cubic ordered Al0.5Ga0.5As in F-43m / DFT-LDA (remark: doubtful: it includes the strain energy of another functional's geometry) / energy relative to the P-4m2 order: -1.177 meV/atom
monoclinic AgSb2 in P21/c / DFT (PBEsol) / bulk modulus: 50 GPa
orthorhombic Al3P2As in Imm2 / PBEsol+D3 / hole mass (harmonic mean over directions): 0.304 m_e / shear modulus (Hill average): 43.07 GPa / Young's modulus (Hill average): 110.0 GPa / Poisson's ratio (Hill average): 0.277 / Vickers hardness (empirical estimate): 6.503 GPa
4H-SiC, under biaxial strain of +4.5% in the (0001) plane, other dimensions fixed / DFT (PBE) / calculated band gap: 1.9 eV [lab value: unstrained SiC (4H, P63mc): band gap = 3.2 eV (298 K)]
monoclinic Ba2Pd7Hg3O14 in C2/m / DFT (PBE) / density of states within about 0.4 eV of the Fermi level: 0.185 states/eV per atom
BaB6 in Pm-3m / MACE-MPA-0 (machine-learned potential) / longitudinal speed of sound in a polycrystal: 8.693 km/s / transverse speed of sound in a polycrystal: 5.287 km/s / elastic Debye temperature: 782.6 K [lab value: Debye temperature = 824 K]
orthorhombic YScGaN3 in Imm2, pressurized to 5 GPa / DFT (PBEsol) / hole mass (harmonic mean over directions): 0.447 m_e
InAl5N6 in P3m1 / r2SCAN meta-GGA / hole mass (harmonic mean over directions): 0.816 m_e
tetragonal MgHgZn2Te4 in P-4m2, -2.25% uniaxial deformation along [100], cell otherwise fixed / DFT (PBE) (remark: without LO-TO splitting) / highest zone-center phonon frequency: 278 cm⁻¹
TiO2(B) in C2/m, +2% uniaxial strain along [010] / Buckingham (force field) / energy relative to the unstrained cell: 4.236 meV/atom / uniaxial stress, positive in tension: 5.585 GPa
wurtzite GaSb in P63mc / DFT (PBE) / volume: 30 Å³ per atom
cubic Rb3Bi in Fm-3m, uniaxial [111] strain of +0.75% / SCAN / energy relative to the unstrained cell: 0.193 meV/atom / uniaxial stress, positive in tension: 0.191 GPa
demicheleite-(Br) (BiSBr), biaxial ε_∥ = -1%, (010) plane / PBE+D3(BJ) / lattice constant a: 8.073 Å / lattice constant b: 4.082 Å / lattice constant c: 9.612 Å / density: 6.730 g/cm³ / mean distance to the nearest neighbour: 2.768 Å / shortest distance from Bi to its first shell of neighbours: 2.629 Å [lab value: BiSBr (Pnma): a = 8.155, b = 4.064, c = 9.86 Å (powder X-ray diffraction, on the paper's own axes); unstrained BiSBr (Pnma): density = 6.83 g/cm³ (298 K, X-ray)]
tetragonal Ni2CN in P4/mmm / PET-OMat-S (machine-learned potential) / formation energy: 0.8 eV per atom
rhombohedral Ti5C2N3 in R-3m / DFT (PBEsol) / lattice constant a: 2.998 Å / lattice constant c: 36.76 Å / density: 5.315 g/cm³ / mean distance to the nearest neighbour: 2.113 Å
trigonal MgCdNF in P3m1, biaxial ε_∥ = -1.5%, (0001) plane / DFT (PBEsol) / volume: 15 Å³ per atom
cubic CrGa4 in Im-3m / DFT (PBE) / volume: 18 Å³ per atom
hexagonal Ta5N6 in P63/mcm / SevenNet-0 (machine-learned potential) / formation energy: -1.2 eV per atom
orthorhombic Cu3NbS2O2 in Cmm2 / r2SCAN meta-GGA / volume: 19 Å³ per atom
W3MoTe8 in Pm, +2.25% shear strain between [001] and [100] / PBE+D3(BJ) / density of states within about 0.4 eV of the Fermi level: 0.318 states/eV per atom / energy relative to the unstrained cell: 0.498 meV/atom / shear stress: -0.076 GPa
rhombohedral ordered Sn0.25Ge0.75C in R-3m / DFT-LDA (remark: doubtful: it includes the strain energy of another functional's geometry) / energy relative to the Pm order: 22.83 meV/atom
L12-ordered CoPd3 / DFT (PBEsol) (remark: doubtful) / density of states within about 0.2 eV of the Fermi level: 1.569 states/eV per atom / mean Fermi velocity: 2.326 10⁵ m/s
PbSi3C2Ge2 in Cmm2 / r2SCAN meta-GGA / formation energy: 0.5 eV per atom
lonsdaleite (C) in P63/mmc, at 2 GPa / PBE0@PBE / calculated band gap: 5.0 eV [lab value: C (diamond, Fd-3m) at ambient pressure: band gap = 5.4 eV (300 K)]